First-principles data

According to HSE06, LaAgSe2 (P-421m) has a calculated band gap of 1.90 eV.

According to GW (G₀W₀@r2SCAN), α-aluminum oxyhydroxide has a calculated band gap of 9.21 eV.

At the G0W0 with spin-orbit coupling level, CuAu-ordered AlGaN2 shows a calculated band gap of 4.67 eV.

At the HSE06 level, Si7As5 (P2/m, #10) shows a calculated band gap of 1.82 eV.

According to HSE06, SnPt2SiSe2 (P2_1, #4) has a calculated band gap of 0.81 eV.

In experiments on B4C (R-3m), the band gap is 2.09 eV (optical measurements). At the HSE06 level, boron carbide (B4C) (Cm, #8) shows a calculated band gap of 3.80 eV.

At the HSE06 level, Na2GeS3 (Aea2, #41) shows a calculated band gap of 3.63 eV.

According to HSE06, aluminum orthoborate (AlBO3) (C2/c, #15) has a calculated band gap of 6.90 eV.

At the HSE06 level, Bi4O4TeS (P2/m) (remark: without spin-orbit coupling) shows a calculated band gap of 0.23 eV.

At the HSE06 level, ZnMg4S5 (R3m, #160) shows a calculated band gap of 3.90 eV.

According to r2SCAN+rVV10, (PH4)Cl·3HF (R3, #146) has a calculated band gap of 6.08 eV.

In the lab, BaSi2 (Pnma) shows a band gap of 1.3 eV. According to r2SCAN, orthorhombic barium disilicide has a calculated band gap of 1.03 eV.

At the HSE06 level, NaGaSnO4 (Pnma) shows a calculated band gap of 3.42 eV.

According to DD-r2SCANH with spin-orbit coupling, GeSiN2 (Pna21) has a calculated band gap of 3.23 eV.

According to HSE06, UPb2BaRb2O9 (P-3m1, #164) has a calculated band gap of 1.96 eV.

According to HSE06, MgK2GeO4 (Pca2_1, #29) has a calculated band gap of 5.35 eV.

According to HSE06, Zn4Ge3Se10 (I-42d, #122) has a calculated band gap of 1.72 eV.

According to r2SCAN, WGaN3 (Cc, #9) has a calculated band gap of 2.24 eV.

At the HSE06+D3 level, CdAg2SiTe4 (I-4, #82) shows a calculated band gap of 1.64 eV.

At the r2SCAN level, TiMnS2 (P-6m2, #187) shows a calculated band gap of 0.00 eV.

At the HSE06 level, scandium dioxide (ScO2) (C2/m, #12) shows a calculated band gap of 5.31 eV.

At the HSE06 level, Cs2WOF6 (Cc) shows a calculated band gap of 6.83 eV.

According to HSE06, AuBiTe (C2/c, #15) has a calculated band gap of 0.18 eV.

At the r2SCAN level, AuPt3O6 (Cmmm, #65) shows a calculated band gap of 0.00 eV.

As measured, Sc2O3 (Ia-3) has a band gap of 6.3 eV (bixbyite). At the r2SCAN0 level, cubic Sc2O3 (Ia-3) shows a calculated band gap of 6.88 eV.

According to r2SCANh, ThSrN2 (R-3m, #166) has a calculated band gap of 1.84 eV.

At the HSE06 level, MoLaO3 (Pnma, #62) shows a calculated band gap of 2.59 eV.

According to r2SCAN, ZnCdGeSe4 (I-4, #82) has a calculated band gap of 1.56 eV.

As measured, MgSiN2 (wurtzite-type superstructure, orthorhombic, Pna21) has a band gap of 5.6 eV (powder, X-ray absorption and emission spectroscopy). At the r2SCAN level, magnesium silicon nitride (MgSiN2) (P4_12_12, #92) shows a calculated band gap of 4.23 eV.

According to HSE06, Ba2PI (R-3m, #166) has a calculated band gap of 1.91 eV.

At the HSE06 level, germanium antimonide (GeSb) (C2/m, #12) shows a calculated band gap of 0.41 eV.

According to HSE06, AgScS2 (P-3m1) has a calculated band gap of 1.86 eV.